Calculated properties

Crystal & Space group & Case & experiment & Functional & Remark & Formation energy [eV per atom] \\
\hline
NaLiTaNbO6 & R3 & - & - & WC & doubtful: it includes the strain energy of another functional's geometry & -2.71 \\
W3Mo3B2P2 & Amm2 & - & - & PET-OMAD-S (machine-learned potential) & - & -0.30 \\
CaBe2CS & P3m1 & - & - & PET-OMat-S (machine-learned potential) & - & -0.55 \\
TiNiGeV & Pmn21 & - & - & PBEsol & - & -0.38 \\
monoclinic BaSrSn2O4 & P21, monoclinic & - & - & PBEsol & - & -2.08 \\
Sn4Te5SSe2 & - & 2D sheet & - & PBEsol & - & -0.14 \\
Ta2NbRu9 & Cmmm & - & - & r2SCAN & - & -0.19 \\
monoclinic Sc2GaAl3N6 & Cm, monoclinic & - & - & PBE & doubtful: it includes the strain energy of another functional's geometry & -1.17 \\
orthorhombic Hf3Ti & Imm2, orthorhombic & - & - & PBEsol & doubtful: it includes the strain energy of another functional's geometry & 0.04 \\
orthorhombic Y2O3 & Pbcn, orthorhombic & - & Y2O3 (cubic, Ia-3): formation enthalpy -1905 kJ/mol (thermochemical tables) & LDA & doubtful: it includes the strain energy of another functional's geometry & -3.93 \\
Ge4Bi3SbTe10 & Pm & - & - & PBE & - & -0.11 \\
orthorhombic In2Al3P5 & Imm2, orthorhombic & - & - & PBE & doubtful: it includes the strain energy of another functional's geometry & -0.45 \\
orthorhombic Zn2Ni2TiSiO8 & Imm2, orthorhombic & - & - & PBE & doubtful: it includes the strain energy of another functional's geometry & -1.77 \\
rhombohedral Hf2ZrCN & R3m, rhombohedral & - & - & PBEsol & - & -1.17 \\
cubic Ag3PO4 & P-43n, cubic & - & formation enthalpy -988.31 kJ/mol, or -1.2804 eV/atom & PBEsol & - & -1.06 \\
orthorhombic Fe2Cu4PtNi & Amm2, orthorhombic & - & - & revTPSS & doubtful: it includes the strain energy of another functional's geometry & 0.04 \\
tetragonal MoN & I4/mmm, tetragonal & - & MoN (phase not stated): formation enthalpy -17 kcal/mol & LDA & - & -0.69 \\
monoclinic Mo4S4Se3Te & Pm, monoclinic & - & - & LDA & doubtful: it includes the strain energy of another functional's geometry & -0.84 \\
monoclinic Hf2ZrSe6 & C2/m, monoclinic & 2D sheet, 1 layer thick & - & PET-OMAD-S (machine-learned potential) & doubtful: it includes the strain energy of another functional's geometry & -1.31 \\
rhombohedral AlIn2GaO6 & R3, rhombohedral & - & - & MACE-MPA-0+D3(BJ) (machine-learned potential) & - & -2.20 \\
orthorhombic Zr2HfTiO8 & Immm, orthorhombic & - & - & r2SCAN & doubtful: it includes the strain energy of another functional's geometry & -3.65 \\
hexagonal MoSeTe & P63mc, hexagonal & - & - & MACE-MPA-0+D3(BJ) (machine-learned potential) & - & -0.47 \\
trigonal Si4GeC3 & P3m1, trigonal & - & - & rSCAN & doubtful: it includes the strain energy of another functional's geometry & 0.04 \\
orthorhombic HfZrO4 & Cmmm, orthorhombic & - & - & TPSS & doubtful: it includes the strain energy of another functional's geometry & -3.51 \\
Ta3Te2S4 & - & 2D sheet & - & PET-MAD-S 1.6 (machine-learned potential) & - & -0.93 \\
orthorhombic ZrRuP & Pnma, orthorhombic & - & - & PBEsol & - & -1.22 \\
orthorhombic In4AlGaP4As2 & C222, orthorhombic & - & - & PBEsol & - & -0.26 \\
InAl2PAs2 & Cm & - & - & PBE+D4 & doubtful: it includes the strain energy of another functional's geometry & -0.38 \\
chalcostibite CuSbS2 & Pnma & - & formation enthalpy -126.9 kJ/mol (powder, 298 K, EMF with a Cu+ solid electrolyte) & PBE & - & -0.25 \\
BiSb3Se2Te4 & Cm & - & - & PBE+D4 & doubtful: it includes the strain energy of another functional's geometry & -0.22 \\
rhombohedral RuCoAl4 & R-3m, rhombohedral & - & - & PBEsol & doubtful: it includes the strain energy of another functional's geometry & -0.28 \\
monoclinic NiCu2Au & P2/m, monoclinic & - & - & PBEsol & doubtful: it includes the strain energy of another functional's geometry & 0.05 \\